Computed values

## ScGaO3 [R3c], -3% uniaxial strain along [0001]
GGA-PBE results
remark: doubtful
hole mass (harmonic mean over directions): 0.994 m_e

## MgZnO₂ [P3m1, no. 156]
PBE0 results
calculated smallest direct gap: 3.912 eV
experimental value: MgZnO2 (alloy, P63mc): band gap 4.5 eV (film)

## MoSeTe [P6₃mc, no. 186], +1% (0001) biaxial strain
GW (G0W0@PBE) results
calculated smallest direct gap: 1.543 eV

## Ge₃P₄ [P6₃/m, no. 176]
r²SCAN results
energy of formation: 0.3 eV per atom

## Hg2SSe [P3m1]
PW91 results
remark: doubtful: it includes the strain energy of another functional's geometry
energy of formation: -0.2 eV per atom

## LiMg2Ga [Fm-3m]
PET-OMat-S (machine-learned potential) results
volume: 18 Å³ per atom
experimental value: volume 17.72 Å³/atom (diffraction)

## PdNiGeSi [Pm], +4.5% biaxial strain in the (001) plane
GGA-PBE results
volume: 15 Å³ per atom

## KLaRu2O6 [P4/mmm]
GGA-PBEsol results
volume: 12 Å³ per atom

## TaWTi₆C₈ [P2/m, no. 10], [010] axis strained uniaxially by -1.5%
GGA-PBEsol results
density of states within about 0.4 eV of the Fermi level: 0.261 states/eV per atom
energy relative to the unstrained cell: 3.639 meV/atom
uniaxial stress, positive in tension: -7.775 GPa

## In₂SbBi [P4mm, no. 99], under an applied pressure of 6 GPa
r2SCAN+D3(BJ) results
density of states at the Fermi level: 0.225 states/eV per atom
mean Fermi velocity: 6.889 10⁵ m/s

## ZrVMnOs [F4̄3m, no. 216]
PET-OMat-S (machine-learned potential) results
volume: 15 Å³ per atom

## La2PdNiSi4 [Amm2]
GGA-PBE results
volume: 19 Å³ per atom

## CrNbN₂ [P6̄m2, no. 187], moments aligned ferromagnetically
GGA-PBEsol results
lattice constant a: 2.827 Å
lattice constant c: 5.407 Å
density: 7.676 g/cm³
mean distance to the nearest neighbour: 2.090 Å

## hexagonal HgO
r2SCAN+D3(BJ) results
volume: 16 Å³ per atom
experimental value: HgO (Imm2): volume 16.13 Å³/atom (diffraction)

## InGaN₂ [P3m1, no. 156], +0.5% (101̄0) biaxial strain
GGA-PBE results
volume: 14 Å³ per atom

## Ga₅P₄As [Imm2, no. 44]
SevenNet-l3i5 (machine-learned potential) results
shear modulus (Hill average): 37.16 GPa
Young's modulus (Hill average): 94.67 GPa
Poisson's ratio (Hill average): 0.274
Vickers hardness (empirical estimate): 5.611 GPa
longitudinal speed of sound in a polycrystal: 5.291 km/s
transverse speed of sound in a polycrystal: 2.953 km/s

## Cs₃P [Fm3̄m, no. 225], under an applied pressure of 2 GPa
LDA results
bulk modulus: 30 GPa

## Cd4Hg2SeS5 [P3m1]
GGA-PBEsol results
bulk modulus: 59 GPa

## V₁₀BSi₆ [P3̄1m, no. 162]
GGA-PBE results
largest spin moment on one atom: 0.000 μB

## Mo₁₂Pt₂AgAl [P2/m, no. 10], -2% (010) biaxial strain
LDA results
density of states within about 0.4 eV of the Fermi level: 0.805 states/eV per atom

## PbSi3C2Ge2 [P3m1]
GGA-PBE results
volume: 17 Å³ per atom

## PdP₆H₁₂O₄ [C2/m, no. 12]
r2SCAN+rVV10 results
energy of formation: -0.5 eV per atom

## Ge₅SiN₈ [Pm, no. 6], [010] axis strained uniaxially by +0.75%
BLYP+D3 results
calculated smallest direct gap: 2.206 eV

## Sn₃S₂Se₄ [R3, no. 146], under an applied pressure of 1.5 GPa
PBE+D3(BJ) results
calculated band gap: 0.4 eV